First-principles data

At the r2SCAN level, monoclinic Ca₃AlGa₂Si₂NbO₁₄ [#5] (+0.5% [100] uniaxial strain) shows a static dielectric constant of 20.1.

According to MS2, cubic WMo₂Mn [#216] has a density of states within about 0.2 eV of the Fermi level of 0.778 states/eV per atom and a mean Fermi velocity of 3.502 10⁵ m/s.

According to r2SCAN, orthorhombic ZnPt₂In [#25] (constrained to the MgPt₂In lattice) has a lowest optical phonon at the zone centre (negative if imaginary) of 26.81 cm⁻¹.

At the LDA level, tetragonal Ba₃Lu₂S₆ [#139] shows a volume of 27.4 Å³/atom.

According to HSE06, monoclinic TlCdFCl₂ [#11] has a calculated band gap of 4.50 eV.

At the r2SCAN level, orthorhombic VGa [#63] (remark: without LO-TO splitting) shows a highest zone-center phonon of 320 cm-1.

According to vdW-DF-C09, monoclinic La₂AgAuIn₂Ga₄ [#5] (biaxial ε∥ = +0.8%, (001) plane) has a density of states within about 0.2 eV of the Fermi level of 0.308 states/eV per atom.

According to HSE06, Ag2CdSiSe4 [I-42m] has a volume of 25.9 Å³/atom.

At the LDA level, orthorhombic MgTi [#67] shows a calculated band gap of 0.00 eV.

According to MACE-MPA-0 (machine-learned potential), Cd6HfO8 [Fm-3m] has a shear modulus (Hill average) of 41.85 GPa, a Young's modulus (Hill average) of 111.5 GPa, an elastic constant C11 of 157.6 GPa, an elastic constant C12 of 87.21 GPa, an elastic constant C44 of 46.97 GPa and a Poisson's ratio (Hill average) of 0.332.

At the PBEsol level, monoclinic Ba₄SrAu₂S₇O [#8] shows a bulk modulus of 43 GPa.

At the HSE06 level, Cd2MgSTe2 [Cm] shows a calculated smallest direct gap of 1.877 eV.

According to PET-MAD-S 1.6 (machine-learned potential), monoclinic Na₂Ag₃F₄Br [#8] has a volume of 16.3 Å³/atom.

At the r2SCAN+rVV10 level, rhombohedral stannous selenide [#166] (constrained to the GeSe lattice) (remark: without LO-TO splitting) shows a highest zone-center phonon of 236 cm-1.

According to PBEsol, tetragonal BaLaO [#129] (remark: doubtful: it relaxed to a cell whose proportions differ from the given one's by over 8%) has a lowest optical phonon at the zone centre (negative if imaginary) of 21.05 cm⁻¹.

At the GFN1-xTB (tight binding) level, tetragonal copper tetraiodomercurate (+1.5% [001] uniaxial strain) shows a volume of 33.7 Å³/atom. As measured, unstrained Cu2HgI4 (I-42m) has a volume of 32.45 Å³/atom (diffraction).

At the PBEsol level, orthorhombic ordered Ba₀.₇₅Ca₀.₂₅Te [#65] (biaxial ε∥ = +2%, (001) plane) shows a lowest optical phonon at the zone centre (negative if imaginary) of 41.69 cm⁻¹, a mean electronic relative permittivity of 6.367 and a long-wavelength refractive index (mean over directions) of 2.523.

According to r2SCAN, tetragonal zinc molybdenum oxide [#88] has a calculated band gap of 2.09 eV. As measured, ZnMoO4 (wolframite, P2/c) has a band gap of 3.22 eV.

According to LDA, Nb3WO8 [Pm-3m] has a volume of 9.8 Å³/atom.

At the r2SCAN level, InGaAl3As5 [Imm2] shows an electron effective mass of 0.11 m_e.

According to r2SCAN+D3(BJ), BaCaO4 [C2/m] has a highest zone-centre vibration of the computed cell of 945.1 cm⁻¹.

At the PET-OMAD-S (machine-learned potential) level, Mn2P [I4/mcm] (remark: without LO-TO splitting) shows a highest zone-center phonon of 549 cm-1.

According to BEEF-vdW, tetragonal Ta₃Ni₂ [#139] has an elastic constant C33 of 265.0 GPa, an elastic constant C44 of 95.98 GPa and a Poisson's ratio (Hill average) of 0.366.

According to r2SCAN, monoclinic La₄PAsSb₂ [#10] (-1% [001] uniaxial strain) has a density of states within about 0.2 eV of the Fermi level of 0.070 states/eV per atom, an energy relative to the unstrained cell of 0.820 meV/atom and a uniaxial stress, positive in tension of -0.816 GPa.